Within r²SCAN, TaW₂Mo₂ in C2/m ((001)-plane biaxial strain: -0.8%) is found to have a density of states within about 0.2 eV of the Fermi level of 0.410 states/eV per atom, an energy relative to the unstrained cell of 2.861 meV/atom and a mean in-plane stress, positive in tension of -3.555 GPa.
ordered Sn₀.₅Ge₀.₅ in F4̄3m was studied in PW91 (remark: doubtful), where its density of states within about 0.2 eV of the Fermi level equals 0.054 states/eV per atom.
Within GGA-PBEsol, Co in Im-3m is found to have a density of states within about 0.2 eV of the Fermi level of 1.497 states/eV per atom, a mean Fermi velocity of 3.142 10⁵ m/s, a spin polarisation near the Fermi level of -80.92 % and a largest spin moment on one atom of 1.731 μB. When Co (Im-3m) is measured, the ordered moment is 1.7 μB (film, for Co).
Within r2SCAN+rVV10, Cd₃NiO₄ in I4mm (lattice parameters set to Cd₃PbO₄ values) (remark: doubtful) is found to have a density of states within about 0.2 eV of the Fermi level of 0.109 states/eV per atom.
Within GGA-PBE, Ni₄MgPb in P6̄m2 (10 GPa) is found to have a density of states within about 0.2 eV of the Fermi level of 0.630 states/eV per atom.
Within GGA-PBE, AsRuO3 in R3m (-1.6% biaxial strain in the (0001) plane) is found to have a density of states within about 0.2 eV of the Fermi level of 0.628 states/eV per atom.
TiSnTe₄ in P2/m (4 GPa) was studied in r2SCAN+rVV10, where its density of states within about 0.2 eV of the Fermi level equals 0.442 states/eV per atom.
TiW in Cmmm ((001)-plane biaxial strain: -3%) was studied in GGA-PBE, where its density of states within about 0.2 eV of the Fermi level equals 1.459 states/eV per atom, its mean Fermi velocity equals 3.919 10⁵ m/s, its energy relative to the unstrained cell equals 30.77 meV/atom and its mean in-plane stress, positive in tension equals -10.63 GPa.
Within LDA, W₂Re in Fmmm (+2% (001) biaxial strain, out-of-plane dimension fixed) is found to have a density of states within about 0.2 eV of the Fermi level of 0.809 states/eV per atom and a mean Fermi velocity of 6.380 10⁵ m/s.
TiMoCSn in Pmm2 was studied in GGA-PBE, where its density of states within about 0.2 eV of the Fermi level equals 1.106 states/eV per atom.
ordered CrP₀.₅Sb₀.₅ in P6̄m2 (lattice parameters set to Cr₂PAs values) was studied in r2SCAN+rVV10, where its density of states within about 0.2 eV of the Fermi level equals 0.571 states/eV per atom, its mean Fermi velocity equals 4.037 10⁵ m/s, its spin polarisation near the Fermi level equals 12.33 % and its largest spin moment on one atom equals 2.564 μB.
Within GGA-PBE, VCrH in Cm is found to have a density of states within about 0.2 eV of the Fermi level of 0.609 states/eV per atom and a mean Fermi velocity of 2.816 10⁵ m/s.
GaAl₂N₂As in I4̄m2 was studied in LDA, where its density of states within about 0.2 eV of the Fermi level equals 0.145 states/eV per atom.
PdNi₃SiGe₃ in Pm (shear strain of +1.12% between the [001] and [010] directions) was studied in GGA-PBEsol, where its density of states within about 0.2 eV of the Fermi level equals 0.307 states/eV per atom, its energy relative to the unstrained cell equals 0.416 meV/atom and its shear stress equals 0.886 GPa.
CaAl₂Pb₂ in P3̄m1 was studied in GGA-PBE, where its density of states within about 0.2 eV of the Fermi level equals 0.197 states/eV per atom.
Zr₂Si₃C₃Sn₂ in P3m1 (2 GPa) was studied in optB88-vdW, where its density of states within about 0.2 eV of the Fermi level equals 0.539 states/eV per atom.
Within GGA-PBE, NiAl in P6̄m2 is found to have a density of states within about 0.2 eV of the Fermi level of 0.402 states/eV per atom and a mean Fermi velocity of 6.012 10⁵ m/s.
CoCu in P6₃/mmc ((0001)-plane biaxial strain: +1.5%) was studied in GGA-PBEsol, where its density of states within about 0.2 eV of the Fermi level equals 0.988 states/eV per atom, its mean Fermi velocity equals 3.169 10⁵ m/s, its spin polarisation near the Fermi level equals -64.74 %, its largest spin moment on one atom equals 1.567 μB, its energy relative to the unstrained cell equals 6.091 meV/atom and its mean in-plane stress, positive in tension equals 6.328 GPa.
Within PBE+D3(BJ), WTiSSe₃ in P3m1 ((0001)-plane biaxial strain: +3%) is found to have a density of states within about 0.2 eV of the Fermi level of 0.217 states/eV per atom, an energy relative to the unstrained cell of 21.52 meV/atom and a mean in-plane stress, positive in tension of 5.676 GPa.
Within GGA-PBEsol, ScHfCo₄ in F4̄3m is found to have a density of states within about 0.2 eV of the Fermi level of 1.086 states/eV per atom.
CoFe₂ in Cmmm was studied in PW91, where its density of states within about 0.2 eV of the Fermi level equals 0.413 states/eV per atom, its spin polarisation near the Fermi level equals -8.04 % and its largest spin moment on one atom equals 2.671 μB.
Within GGA-PBEsol, HfZr₂CN₂ in P3̄m1 is found to have a density of states within about 0.2 eV of the Fermi level of 0.283 states/eV per atom.
Pd₆Ge₂Si in P6̄2m was studied in LDA, where its density of states within about 0.2 eV of the Fermi level equals 0.261 states/eV per atom.
Within rev-vdW-DF2, Ta₂VC₃ in Immm is found to have a density of states within about 0.2 eV of the Fermi level of 0.411 states/eV per atom.